Task: estimate the hybrid DFT (HSE06) result for SnAl2O4 (No. 146).
Answer: volume 15.0 Å³ per atom

Task: estimate the r2SCAN+rVV10 result for Ta2Si (ditantalum silicide) (No. 140).
Answer: volume 15.9 Å³ per atom

Experiment gives ThSb (Fm-3m) a volume of 31.52 Å³/atom (diffraction).
Task: estimate the DFT (PBE) result for rock-salt thorium monoantimonide.
Answer: volume 32.3 Å³ per atom

Q: What does DFT (r2SCAN) give for Ba3Li2P2 (No. 166)?
A: The volume is 32.2 Å³ per atom.

Task: estimate the DFT (r2SCAN) result for RbSiF5 (No. 62).
Answer: volume 14.5 Å³ per atom

Q: What does DFT (r2SCAN) give for CuPN2 (No. 166)?
A: The volume is 8.9 Å³ per atom.

In experiments on SnF4 (I4/mmm), the volume is 13.01 Å³/atom (diffraction).
Q: What does r2SCAN+rVV10 give for SnF4 (tin(IV) fluoride) (No. 139)?
A: The volume is 12.7 Å³ per atom.

Task: estimate the r2SCAN+rVV10 result for Ga4Pt2Ir2Cs (No. 123).
Answer: volume 19.9 Å³ per atom

Task: estimate the DFT (r2SCAN) result for BaTh2N3 (P-3m1).
Answer: volume 19.1 Å³ per atom

Q: What does DFT (PBEsol) give for Hf2PdZn2 (I4/mmm)?
A: The volume is 16.6 Å³ per atom.

Task: estimate the r2SCAN+U result for CoBiSr2O6 (No. 14).
Answer: volume 13.2 Å³ per atom

Task: estimate the DFT (r2SCAN) result for Heusler FeCo2Si.
Answer: volume 11.0 Å³ per atom